DFT results

## PtTe$_{2}$ (platinum ditelluride) [Pa$\bar{3}$]
DFT-r2SCAN results
V/N: 24.5 Å3/atom
measured: PtTe2 (P-3m1): volume 24.43 Å³/atom (diffraction)

## Li$_{2}$SnP$_{2}$ [P$\bar{3}$m1]
PET-MAD-S 1.6 (machine-learned potential) results
V/N: 17.9 Å3/atom

## ZrTi$_{3}$B$_{2}$ [P1], P1 ordering, 41% unlike pairs
DFT-r2SCAN results
V/N: 14.0 Å3/atom

## NbMoCr3C2 [Cm], +2% uniaxial strain along [001]
DFT-r2SCAN results
V/N: 10.8 Å3/atom

## Fe$_{2}$Pt$_{5}$Ni$_{3}$ [C2/m], uniaxial strain ∥ [010]: -2%
MACE-MPA-0 (machine-learned potential) results
V/N: 13.7 Å3/atom

## rock-salt indium monoarsenide, at p = 2 GPa
SevenNet-0 (machine-learned potential) results
V/N: 23.0 Å3/atom
measured: InAs (F-43m) at ambient pressure: volume 27.79 Å³/atom (diffraction)

## Ni$_{3}$In$_{2}$Se$_{2}$ shandite
rev-vdW-DF2 results
V/N: 17.2 Å3/atom

## Li$_{2}$Y$_{2}$SiS$_{6}$ [Cc]
DFT-HSE06 results
V/N: 22.1 Å3/atom

## C$_{13}$H$_{11}$Br$_{2}$N$_{2}$Sb [Cm], at p = 8 GPa
DFT-r2SCAN results
V/N: 9.3 Å3/atom
measured: C13H11Br2N2Sb (Cm) at ambient pressure: volume 12.23 Å³/atom (120 K, diffraction)

## Ge$_{5}$Se$_{7}$ [C2/m], uniaxial strain ∥ [100]: +1%
DFT-PBEsol results
V/N: 22.1 Å3/atom

## Ni$_{5}$Cu [P$\bar{6}$m2], +0.75% equibiaxial strain in (0001)
SevenNet-l3i5 (machine-learned potential) results
V/N: 11.0 Å3/atom

## RuN$_{4}$ [P$\bar{1}$]
DFT-PBEsol results
V/N: 8.2 Å3/atom